DFT results

1. h-yttrium indium oxide: r2SCAN computed smallest direct gap 2.86 eV
2. Hf₂BiNaO₆ (R3): HSE06 computed smallest direct gap 4.47 eV, computed energy gap including spin-orbit interaction 4.06 eV
3. MoW₂TaHfLaS₁₀ (P2₁/m): HSE06 computed smallest direct gap 1.38 eV, computed energy gap including spin-orbit interaction 1.09 eV
4. MgCaSe₂ (R-3m): HSE06 computed smallest direct gap 3.63 eV, computed energy gap including spin-orbit interaction 3.24 eV
5. ZnNa₂B₂O₅ (C2/c): HSE06 computed smallest direct gap 5.54 eV
6. AgTlO₂ (R-3m): HSE06 computed smallest direct gap 0.74 eV, computed energy gap including spin-orbit interaction 0.26 eV
7. BeThPO4N (P21/c): HSE06 computed smallest direct gap 6.00 eV
8. Cd4TeS7 (R3): HSE06 computed smallest direct gap 2.17 eV, computed energy gap including spin-orbit interaction 1.83 eV
9. Be₁₃C₅N₂ (Pnnm): HSE06 computed smallest direct gap 2.20 eV
10. Hf₃GeO₈ (I-42m): HSE06 computed smallest direct gap 6.56 eV, computed energy gap including spin-orbit interaction 6.35 eV
11. AlLaSrBaSe₅ (Fmmm): r²SCANh computed smallest direct gap 2.18 eV, computed energy gap including spin-orbit interaction 2.17 eV, D_calc 5.24 g cm⁻³, ΔE vs. competing phases 27 meV/atom
12. bismuth(III) carbonate (Bi₂(CO₃)₃) (R-3c): HSE06 computed smallest direct gap 5.26 eV, computed energy gap including spin-orbit interaction 3.97 eV, D_calc 5.11 g cm⁻³, ΔE vs. competing phases 80 meV/atom
13. GaTaO4 (C2/m): HSE06 computed smallest direct gap 6.15 eV, D_calc 7.01 g cm⁻³, ΔE vs. competing phases -12 meV/atom
14. scandium tellurate (Sc₂TeO₆) (P4₂/mnm): HSE06 computed smallest direct gap 4.43 eV, D_calc 4.93 g cm⁻³, ΔE vs. competing phases 13 meV/atom
15. gadolinium zirconate (Gd₂Zr₂O₇) (Fd-3m): HSE06 computed smallest direct gap 4.71 eV
16. Sr3Sc2Te2O12 (R-3): HSE06 computed smallest direct gap 4.84 eV
17. Y₄As₂Se₃ (P-3m1): HSE06 computed smallest direct gap 2.00 eV, computed energy gap including spin-orbit interaction 1.08 eV
18. niobium pentoxide (Nb₂O₅) (P2₁/c): r2SCAN computed smallest direct gap 2.26 eV [experimental value: Nb2O5 (orthorhombic T-phase, Pbam): band gap 3.42 eV (powder, UV-vis spectroscopy)]
19. In₂Sr₃O₅Cl₂ (Cmc2₁): HSE06 computed smallest direct gap 3.41 eV, computed energy gap including spin-orbit interaction 3.41 eV
20. MoSr₃O₆ (P2₁/c): HSE06 computed smallest direct gap 3.90 eV
21. AlInZn₄As₂Se₄ (C2): r2SCAN computed smallest direct gap 1.54 eV
22. SrTi3O7 (Cm): HSE06 computed smallest direct gap 3.93 eV, computed energy gap including spin-orbit interaction 3.74 eV
23. ordered Ga₀.₅Al₀.₅Sb (I-42d): HSE06 computed smallest direct gap 1.57 eV
24. InCuSrS₃ (Cmcm): HSE06 computed smallest direct gap 1.64 eV, computed energy gap including spin-orbit interaction 1.64 eV
25. Si₇N₈ (Imm2): HSE06 computed smallest direct gap 3.11 eV
26. K2Na2Nd4Nb2O13 (C2/c): HSE06 (remark: 4f levels left out) computed smallest direct gap 5.49 eV
27. W₂PbCaO₈ (I-4): HSE06 computed smallest direct gap 4.87 eV, computed energy gap including spin-orbit interaction 4.29 eV
28. AlTlO₃ (Pnma): HSE06 computed smallest direct gap 2.10 eV, computed energy gap including spin-orbit interaction 2.10 eV
29. alpha-Y2Si2O7 (P-1): PBE0 computed smallest direct gap 7.45 eV, computed energy gap including spin-orbit interaction 7.31 eV, D_calc 4.37 g cm⁻³, ΔE vs. competing phases 21 meV/atom [experimental value: density 4.18 g/cm³ (α, theoretical (X-ray) density)]
30. NbKTe₂ (P6₃/mmc): r²SCANh computed smallest direct gap 1.16 eV, computed energy gap including spin-orbit interaction 1.03 eV, D_calc 5.72 g cm⁻³, ΔE vs. competing phases 50 meV/atom
31. bismuth antimonate (BiSbO₄) (Pnna): HSE06 computed smallest direct gap 4.28 eV, D_calc 8.14 g cm⁻³
32. beryllium aluminate (BeAl₂O₄) (R-3): r2SCAN computed smallest direct gap 5.55 eV [experimental value: BeAl2O4 (Pnma): band gap 9.0 eV (approximate value)]